Simulation summary

tetragonal AlZn₂Au₄ (No. 139) / DFT-r2SCAN / average volume per atom 17.1 Å^3/atom
ScFeGe (I4/mmm), spins alternating (001) planes / AM05 / DOS within ~0.4 eV of E_F 0.689 states/eV per atom / max. atomic spin moment m_s 0.184 μB; vs experiment: ScFeGe (P-62m): ordered moment = 0.53 μB (for Fe, at 4 K, by neutron diffraction, on a single crystal)
Sc8BiSbTe6 (Fmm2), +2% uniaxial strain along [010], other dimensions held / DFT-PBEsol / DOS within ~0.4 eV of E_F 0.702 states/eV per atom / energy relative to the unstrained structure 3.500 meV per atom / axial stress under uniaxial loading (tensile positive) 2.100 GPa
tetragonal sulfur (S) (No. 139), at 2 GPa / r2SCAN+D3(BJ) / lowest ω_opt(Γ) (< 0 if imaginary) 199.5 1/cm
orthorhombic AlV₃ (No. 63) / DFT (LDA) / DOS within ~0.2 eV of E_F 0.777 states/eV per atom
orthorhombic Sc₃SbIn₂F₁₄ (No. 44) / DFT-r2SCAN / average volume per atom 15.2 Å^3/atom
rhombohedral Cr₃Ti₂Hf₂N₇ (No. 160) / MACE-MPA-0 (machine-learned potential) / second-order elastic constant C44 112.6 GPa / Poisson's ratio from the Hill-averaged bulk and shear moduli 0.308 / longitudinal acoustic velocity (polycrystalline average) 6.516 km/s / polycrystalline transverse sound velocity 3.434 km/s / Debye temperature (elastic) 537.4 K
monoclinic silica (SiO₂) (No. 9), +3% shear strain between [010] and [001] / non-SCC DFTB (tight binding) (remark: doubtful: this method may have relaxed the cell to another structure than the given one) / energy relative to the unstrained structure -0.895 meV per atom / shearing stress (τ) 0.761 GPa
C2N2O6S2 (C2/c), at 3 GPa / PET-OMat-S+D3(BJ) (machine-learned potential) / lowest ω_opt(Γ) (< 0 if imaginary) 64.54 1/cm
trigonal VSc₃C₂P₂ (No. 164) / PET-MAD-S 1.6 (machine-learned potential) / lowest ω_opt(Γ) (< 0 if imaginary) 72.73 1/cm
tetragonal zinc tantalate (ZnTa₂O₆) (No. 136), +0.5% biaxial strain in the (100) plane / WC / calculated band gap E_g 2.77 eV; vs experiment: unstrained ZnTa2O6 (Pbcn): band gap = 4.36 eV
rhombohedral C₆H₁₈Cr₂N₁₂ (No. 148), at 1 GPa / rVV10 / calculated band gap E_g 1.77 eV
cubic Pb₂Ir (No. 225) / BEEF-vdW / DOS within ~0.2 eV of E_F 0.458 states/eV per atom / average electron speed at the Fermi level 7.080 10⁵ m/s / Voigt–Reuss–Hill shear modulus 23.26 GPa / Hill-averaged Young's modulus 63.17 GPa / second-order elastic constant C11 119.6 GPa / second-order elastic constant C12 51.55 GPa
monoclinic NiMnZr₈ (No. 12), +1.5% uniaxial strain along [010] / DFT-r2SCAN / cell parameter a 11.27 angstrom / b-axis length 3.316 angstrom / lattice parameter c 11.00 angstrom / density 6.823 g cm⁻³ / average nearest-neighbor distance 2.768 angstrom / minimum first-shell distance around Mn 2.694 angstrom
PdTe (P63mc) / DFT-PBEsol / average volume per atom 25.4 Å^3/atom; vs experiment: PdTe (P63/mmc): volume = 21.17 Å³/atom (diffraction)
cubic ZnTa₃ (No. 223), on the lattice of Ta3Au / DFT-PBEsol / bulk modulus B_0 165 GPa